First-principles data

[CHGNet 0.3.0 (machine-learned potential)] CsCl-type YMg (remark: without LO-TO splitting): ω_max(Γ) = 161 cm-1
[PET-OMAD-S (machine-learned potential)] carborundum [Imm2] (remark: without LO-TO splitting): ω_max(Γ) = 906 cm-1; vs experimental value: SiC (3-layer polytype, F-43m): highest zone-centre phonon = 795 cm⁻¹ (Raman)
[PBEsol] wurtzite zinc(II) sulfide, (0001) in-plane biaxial strain of +0.75% (remark: without LO-TO splitting): ω_max(Γ) = 337 cm-1; vs experimental value: unstrained ZnS (F-43m): highest zone-centre phonon = 277.5 cm⁻¹ (16 K, Raman scattering)
[LDA] TiSiC2 [P-4m2] (remark: without LO-TO splitting): ω_max(Γ) = 819 cm-1